Computed values

Task: estimate the GGA-PBE result for hexagonal La₂Fe₉Co₃P₇ (No. 174).
Answer: formation energy -0.65 eV/atom

Q: What does WC give for tetragonal Cd₂InSbO₂ (No. 139) (external pressure of 5 GPa)?
A: The volume is 17.6 Å³/atom.

Task: estimate the GGA-PBEsol result for trigonal magnesium arsenide.
Answer: volume 21.0 Å³/atom
In experiments on Mg3As2 (Pn-3m), the volume is 22.70 Å³/atom (diffraction).

Q: What does r²SCAN+rVV10 give for monoclinic ordered Hf₀.₂₅Ti₀.₇₅O₂ (No. 8) (under biaxial strain of +2.4% in the (010) plane)?
A: The hole mass (harmonic mean over directions) is 4.211 m_e.